DFT results

With r2SCAN+rVV10, we obtain for KBe2(BO3)F2 (R-3c) (remark: without LO-TO splitting) a highest optical phonon frequency at Γ of 1312 1/cm. With DFT-PBEsol, we obtain for Pt2CuAg (#166) a resistivity of a square wire of width 8 nm at 300 K of 8.5 micro-ohm cm. Calculations on LuNbCo2Ge4 (Immm) with DFT-r2SCAN yield a spin polarization of the current (negative for minority spin) of 0.0 %, a lowest Drude plasma frequency in any crystal direction of 2.15 eV, a maximum plasma frequency over all directions of 2.87 eV, a ρλ of 23.9 10⁻¹⁶ Ω m², a resistivity times electron mean free path along the axis where the product is smallest of 19.8 10⁻¹⁶ Ω m² and a ρλ along the worst axis of 34.6 10⁻¹⁶ Ω m². Calculations on Na2BiInS4 (#13) with DFT-r2SCAN yield a net magnetization of 0.00 μB/atom. With DFT-r2SCAN, we obtain for Ho2InGe2 (#127) an E_f of -0.79 eV per atom. With DFT-r2SCAN, we obtain for CaNi2P2 (#139) a bandwidth of hyperbolic dispersion of 0.00 eV, a C*ab of 4, a L* value of 70, a CIELAB a* of 4, a yellowness (b*) of -2 and a plasma energy (minimum over polarisation directions) of 4.36 eV. With DFT-r2SCAN, we obtain for BaTeO3 (#160) a mass density of 5.98 g/cc, an energy above the convex hull of competing phases of 110 meV per atom and a cohesive energy of 4.55 eV per atom. Calculations on Cs2CaSiO4 (Pmn21) with DFT-r2SCAN yield a calculated band gap of 4.66 eV. With Boltzmann equation in PET-MAD, on a structure that the potential relaxed and DFT didn't, we obtain for ThP2Se6 (P42/m) (temperature: 300) a coherence (tunnelling) conductivity normalised to total κL at 300 K (BTE, MLIP force constants) of 6 %, a Γ_4ph/Γ_total of heat-carrying modes (300 K, BTE, ML potential) of 10 % and a phonon MFP at 50% of cumulative κL at 300 K from the Boltzmann transport equation with an MLIP of 44.2 nm. With r2SCAN+rVV10, we obtain for SbS2 (#12) a mass density of 4.42 g/cc, an energy above the convex hull of competing phases of 27 meV per atom and a cohesive energy of 3.22 eV per atom. With r2SCAN+rVV10, we obtain for Li4HgP2 (#166) an E_f of -0.60 eV per atom. With PBEsol with the coupling to phonons, we obtain for ZrBeB (#187) an electronic heat capacity coefficient γel of 3.63 mJ/(mol K²). Calculations on LaTe2O5Cl (#2) with r2SCAN+rVV10 yield a net magnetization of 0.00 μB/atom. With r2SCAN+rVV10, we obtain for Sr2GaNbO6 (#87) an E_f of -3.05 eV per atom. Calculations on HgAsS3 (#2) with DFT-HSE06 yield a calculated band gap of 2.31 eV. Calculations on LaBr4O2(ClO2) (P1) with DFT-HSE06 yield a calculated minimum direct energy gap of 2.36 eV. With r2SCAN+rVV10, we obtain for PbBr2 (#225) a frequency of the lowest-lying optical mode of 53 1/cm and a maximum vibrational wavenumber of 135 1/cm. With DFT-r2SCAN, we obtain for TaNiP2 (#62) a root mean square Fermi velocity of 3.41 10⁵ m/s. Calculations on Sc4Se4S (I4/m) with DFT-PBEsol yield a mass density of 4.71 g/cc and a DOS at EF of 0.42 per eV per atom. With r2SCAN, of the electrons alone, at long wavelengths, we obtain for K3SbSe4 (#217) a birefringence δ of 0.000 and a refractive index of 2.125. Calculations on MgZn2TeO6 (#146) with DFT-r2SCAN yield a net magnetization of 0.00 μB/atom. With r2SCAN+rVV10, we obtain for In3Te4I (#8) a net magnetization of 0.00 μB/atom. Calculations on Ba2AgBi (#225) with DFT-r2SCAN yield an E_f of -0.79 eV per atom. Calculations on Sr3YSbTe3 (P4/mmm) with DFT-HSE06 yield a calculated minimum direct energy gap of 0.71 eV. Calculations on SnNbS4 (P-3m1) with r2SCAN, from the optical spectrum yield a free-carrier plasma energy of 2.06 eV. With rev-vdW-DF2, we obtain for scheelite-type PbMoO4 a V/N of 15.1 A^3/atom. When it is measured, the volume is 14.90 Å³/atom (diffraction). Calculations on Mg2Hg (#129) with DFT-r2SCAN yield a net magnetization of 0.00 μB/atom. With r2SCAN+rVV10, we obtain for Cs2Ti3O7 (#113) an E_f of -3.01 eV per atom. Calculations on Tl2ThSnTe4 (#12) with r2SCAN+rVV10 yield an E_f of -0.76 eV per atom. Calculations on SrMn2Bi2 (P-3m1) with DFT-r2SCAN yield a maximum local magnetic moment of 4.35 Bohr magnetons, a net magnetization of 0.00 T and a lowest energy among non-FM spin configurations, referenced to FM of -194 meV per magnetic atom. Calculations on Bi2MgSe4 (#119) with r2SCAN+rVV10 yield an E_f of -0.59 eV per atom. With DFT-r2SCAN, we obtain for Li2CN2 (#139) an electronic contribution to the dielectric constant from r2SCAN of 2.63.